Within HSE06, tetragonal Br2 Cl4 Rb2 Zr1 (I4/m) is found to have a volume of 33.3 Å³ per atom.
tetragonal Au5 Cu4 (I4/mmm) was studied in r2SCAN, where its volume equals 15.0 Å³ per atom.
monoclinic Co2 Ir1 Mn3 Si6 (C2/m) was studied in MACE-MPA-0 (machine-learned potential), where its volume equals 10.9 Å³ per atom.
orthorhombic Rh1 Ti1 (Cmcm) was studied in MACE-MPA-0 (machine-learned potential), where its volume equals 15.1 Å³ per atom. Measurements on Rh1 Ti1 (P4/mmm) find a volume of 14.95 Å³/atom (diffraction).
Within HSE06, SnGeO4 (Cmmm) is found to have a volume of 10.6 Å³ per atom.
CaAl2Si2-type BaMg2As2 was studied in PET-OMat-S (machine-learned potential), where its volume equals 27.7 Å³ per atom.
Within MACE-MPA-0 (machine-learned potential), Y6Bi2SbO6 (Fmmm) is found to have a volume of 20.3 Å³ per atom.
Within r2SCAN, rhombohedral Au1 Ir1 Nb3 V3 (R3) is found to have a volume of 15.6 Å³ per atom.
tetragonal In1 S2 Se1 Y4 (I-4m2) was studied in PBEsol, where its volume equals 23.2 Å³ per atom.
tetragonal As4 La8 P1 Sb3 (I4/mmm) was studied in PET-MAD-S 1.6 (machine-learned potential), where its volume equals 31.2 Å³ per atom.
Within PBEsol, trigonal Fe2 O9 Pb1 Sr3 (P-3m1) is found to have a volume of 12.3 Å³ per atom.
tetragonal scheelite BiVO4 (I41/a) was studied in TM, where its volume equals 12.7 Å³ per atom. Measurements on BiVO4 (Pbcn) find a volume of 13.46 Å³/atom (diffraction).
orthorhombic Cr1 Ni1 P1 (Pnma) was studied in r2SCAN (remark: not the ground state; doubtful), where its volume equals 11.8 Å³ per atom.
Within r2SCAN+rVV10+SOC, Pb2SeTe (Pmm2) is found to have a volume of 31.9 Å³ per atom.
Within PBEsol, cubic La1 Pd1 Ru1 Y1 (F-43m) is found to have a volume of 21.1 Å³ per atom.
tetragonal Cd1 Y5 (P4/mmm) was studied in PET-MAD-S 1.6 (machine-learned potential), where its volume equals 31.0 Å³ per atom.